DFT results

Fe5Pb (P4/mmm), spins ferromagnetic
functional: GGA-PBEsol
lattice constant a: 3.064 Å
lattice constant c: 8.535 Å
ρ_calc: 10.08 g cm⁻³
average nearest-neighbor distance: 2.518 Å

Al2B6P2Sb5As (Cm)
functional: r²SCAN
lattice constant a: 12.20 Å
b: 7.316 Å
lattice constant c: 8.961 Å
ρ_calc: 4.896 g cm⁻³
average nearest-neighbor distance: 2.165 Å
cell angle beta (conventional cell): 132.9 °

C16H10O4S10 (P-1), at 1 GPa
functional: r2SCAN+D3(BJ)
lattice constant a: 7.851 Å
b: 9.119 Å
lattice constant c: 14.41 Å
ρ_calc: 1.965 g cm⁻³
average nearest-neighbor distance: 1.340 Å
shortest C–X distance (X in the first shell): 1.083 Å
experimental value: C16H10O4S10 (P-1): a = 8.117, b = 9.283, c = 14.75 Å (single crystal, 110 K, single-crystal X-ray diffraction, on the paper's own axes)

Mn3Al5 (Cmmm), +0.75% biaxial strain in the (001) plane
functional: GGA-PBEsol
lattice constant a: 7.588 Å
b: 7.630 Å
lattice constant c: 3.742 Å
ρ_calc: 4.595 g cm⁻³
average nearest-neighbor distance: 2.595 Å
shortest Mn–X distance (X in the first shell): 2.547 Å

Cu2ZnSnSSe3 (P1)
functional: r²SCAN
lattice constant a: 5.624 Å
b: 5.629 Å
lattice constant c: 6.876 Å
ρ_calc: 5.414 g cm⁻³
average nearest-neighbor distance: 2.364 Å
shortest Zn–X distance (X in the first shell): 2.349 Å

Al2TaC2 (Immm), at 1.5 GPa
functional: r²SCAN
lattice constant a: 3.085 Å
b: 4.010 Å
lattice constant c: 9.507 Å
ρ_calc: 7.311 g cm⁻³
average nearest-neighbor distance: 2.052 Å
shortest Ta–X distance (X in the first shell): 2.179 Å

SnSbSe2 (P21/m)
functional: GGA-PBEsol
lattice constant a: 4.727 Å
b: 4.065 Å
lattice constant c: 11.03 Å
ρ_calc: 6.253 g cm⁻³
average nearest-neighbor distance: 2.702 Å
cell angle beta (conventional cell): 92.56 °

W2Au10Zn3Pd (Amm2), (001) in-plane biaxial strain of -1%
functional: r²SCAN
lattice constant a: 5.870 Å
b: 7.569 Å
lattice constant c: 11.81 Å
ρ_calc: 16.70 g cm⁻³
average nearest-neighbor distance: 2.762 Å
shortest Au–X distance (X in the first shell): 2.743 Å

L21 GdAg2In
functional: GGA-PBEsol
lattice constant a: 6.921 Å
ρ_calc: 9.772 g cm⁻³
average nearest-neighbor distance: 2.997 Å
shortest Gd–X distance (X in the first shell): 2.997 Å
longest Gd bond length in the first coordination shell: 2.997 Å
experimental value: a = 6.965 Å (diffraction)

Ag2AsOF5 (Imm2)
functional: HSE
lattice constant a: 6.350 Å
b: 7.846 Å
lattice constant c: 6.478 Å
ρ_calc: 4.133 g cm⁻³
average nearest-neighbor distance: 1.856 Å
shortest F–X distance (X in the first shell): 1.767 Å

36H-SiC, (0001) in-plane biaxial strain of -0.5%
functional: GGA-PBEsol
lattice constant a: 3.064 Å
lattice constant c: 90.74 Å
ρ_calc: 3.250 g cm⁻³
average nearest-neighbor distance: 1.878 Å
shortest Si–X distance (X in the first shell): 1.877 Å
longest Si bond length in the first coordination shell: 1.892 Å
experimental value: unstrained SiC (P3m1): a = 3.078, c = 90.65 Å (diffraction); unstrained SiC (phase not stated): density 3.21 g/cm³ (pore-free)

FeCu3C6N6 (P-31m), (11-20) in-plane biaxial strain of -1%
functional: GGA-PBEsol
lattice constant a: 6.558 Å
lattice constant c: 6.867 Å
ρ_calc: 2.562 g cm⁻³
average nearest-neighbor distance: 1.330 Å
shortest Fe–X distance (X in the first shell): 1.857 Å
longest Fe bond length in the first coordination shell: 1.857 Å

Ta2AlC MAX phase (P63/mmc), at 10 GPa
functional: r²SCAN
lattice constant a: 3.031 Å
lattice constant c: 13.72 Å
ρ_calc: 12.20 g cm⁻³
average nearest-neighbor distance: 2.314 Å
shortest C–X distance (X in the first shell): 2.155 Å
longest C bond length in the first coordination shell: 2.155 Å
experimental value: Ta2AlC (MAX phase, P63/mmc) at ambient pressure: a = 3.07, c = 13.8 Å; Ta2AlC (P63/mmc) at ambient pressure: density 11.46 g/cm³

Ir3NiSi2 (P-4m2)
functional: r²SCAN
lattice constant a: 3.920 Å
lattice constant c: 5.559 Å
ρ_calc: 13.44 g cm⁻³
average nearest-neighbor distance: 2.401 Å

GaBN2 (Aem2), at 2 GPa
functional: r2SCAN+rVV10
lattice constant a: 5.814 Å
b: 5.890 Å
lattice constant c: 4.775 Å
ρ_calc: 4.409 g cm⁻³
average nearest-neighbor distance: 1.550 Å
shortest B–X distance (X in the first shell): 1.454 Å

ordered Sn1.5Si1.5Pb (P3m1), at 4 GPa
functional: r²SCAN
lattice constant a: 4.302 Å
lattice constant c: 14.20 Å
ρ_calc: 6.234 g cm⁻³
average nearest-neighbor distance: 2.581 Å
shortest Pb–X distance (X in the first shell): 2.631 Å
longest Pb bond length in the first coordination shell: 2.856 Å

C6H6 (Pbca), +0.75% biaxial strain in the (010) plane
functional: r2SCAN+D3(BJ)
lattice constant a: 6.649 Å
b: 7.252 Å
lattice constant c: 9.296 Å
ρ_calc: 1.157 g cm⁻³
average nearest-neighbor distance: 1.083 Å
shortest H–X distance (X in the first shell): 1.082 Å
experimental value: C6H6 (Pbca): a = 6.914, b = 7.476, c = 9.563 Å (150 K, diffraction, on the paper's own axes)

LuCu2Si (Cmcm)
functional: r²SCAN
lattice constant a: 3.931 Å
b: 9.788 Å
lattice constant c: 6.430 Å
ρ_calc: 8.865 g cm⁻³
average nearest-neighbor distance: 2.534 Å
shortest Lu–X distance (X in the first shell): 2.808 Å

Hf2In2C (R-3m)
functional: GGA-PBEsol
lattice constant a: 3.300 Å
lattice constant c: 30.20 Å
ρ_calc: 10.47 g cm⁻³
average nearest-neighbor distance: 2.466 Å

Eu3Cu3Sb4 (I-43d)
functional: PBE+U
lattice constant a: 9.973 Å

NbPt3S4Se4 (P3m1), at 1 GPa
functional: r2SCAN+D3(BJ)
lattice constant a: 3.587 Å
lattice constant c: 21.41 Å
ρ_calc: 7.813 g cm⁻³
average nearest-neighbor distance: 2.468 Å
average Nb-site bond length (6 nearest neighbors): 2.516 Å

BaIrIn2 (Cmcm)
functional: r²SCAN
lattice constant a: 4.490 Å
lattice constant c: 8.054 Å
ρ_calc: 8.824 g cm⁻³
average nearest-neighbor distance: 2.884 Å
shortest Ir–X distance (X in the first shell): 2.800 Å
longest Ir bond length in the first coordination shell: 3.500 Å
experimental value: a = 4.433, b = 11.513, c = 8.06 Å (diffraction, on the paper's own axes)

C12H4I4O2S4 (P-1), at 4 GPa
functional: r2SCAN+rVV10
lattice constant a: 6.524 Å
b: 6.921 Å
lattice constant c: 9.376 Å
ρ_calc: 3.671 g cm⁻³
average nearest-neighbor distance: 1.423 Å
shortest H–X distance (X in the first shell): 1.077 Å
experimental value: C12H4I4O2S4 (P-1): a = 7.1, b = 7.729, c = 9.751 Å (single crystal, 300 K, synchrotron single-crystal X-ray diffraction, on the paper's own axes)

cubic FeZrF6
functional: r²SCAN
lattice constant a: 8.109 Å
ρ_calc: 3.252 g cm⁻³
average nearest-neighbor distance: 2.021 Å
experimental value: a = 8.086 Å (ordered ReO3 type, cubic, 298 K)